Simulation summary

## ZnCl2 (zinc dichloride), 2D form, isotropic in-plane strain of +1%
HSE06@PBE results
theoretical E_gap: 5.8 eV

## Cu4OS (#215), ε_[111] = -1%, uniaxial
PBE+D3(BJ) results
theoretical E_gap: 1.1 eV

## Al7As4Sb3 (#160), (0001) plane strained biaxially by -4.5%
rev-vdW-DF2 results
theoretical E_gap: 0.2 eV
observed: Al7As4Sb3 (alloy, F-43m): band gap = 1.64 eV (film, photocurrent spectrum)

## YB3O6 (yttrium metaborate) (#72), (100) plane strained biaxially by -2.4%
HSE06@PBE results
theoretical E_gap: 7.1 eV